Within PBE, TaCo2Al (P4/mmm, no. 123) is found to have a volume per atom of 12.9 A^3/atom.

Li2TaNbO6 (R3, no. 146) was studied in MACE-MPA-0 (machine-learned potential), where its volume per atom equals 11.0 A^3/atom.

Within PET-OMat-S (machine-learned potential), Hf2Zn (I4/mmm, no. 139) is found to have a volume per atom of 19.7 A^3/atom.

Within LDA, YBiO2Cl2 (P2_1/m, no. 11) ((2+2) SL) is found to have a volume per atom of 17.0 A^3/atom.

Within PET-OMAD-S+D3(BJ) (machine-learned potential), HfSeS (P3m1, no. 156) ((3+3) SL) is found to have a volume per atom of 21.3 A^3/atom.

Within MACE-MPA-0+D3(BJ) (machine-learned potential), In3Ga3P5As (Cm, no. 8) ((1+1) SL) is found to have a volume per atom of 23.5 A^3/atom.

MnFeNi2Ge2 (P-6m2, no. 187) ((2+2) SL) was studied in PET-OMat-S (machine-learned potential), where its volume per atom equals 12.4 A^3/atom.

Within SevenNet-l3i5 (machine-learned potential), ScYInGaN4 (R3m, no. 160) ((1+1) SL) is found to have a volume per atom of 12.4 A^3/atom.

Within MACE-MPA-0 (machine-learned potential), TiHfCN (P4/mmm) is found to have a volume per atom of 11.1 A^3/atom.

Within PBE, ordered PbSe0.5S0.5 (P4/mmm, no. 123) ((3+3) SL) is found to have a volume per atom of 28.5 A^3/atom.

Within EAM (force field), CoNi2Cu3 (P3m1, no. 156) is found to have a volume per atom of 11.4 A^3/atom.

Within rigid-ion Morse (force field), stishovite (SiO2) (P4_2/mnm, no. 136) is found to have a volume per atom of 8.4 A^3/atom. Experimentally, it has a volume of 7.75 Å³/atom (diffraction).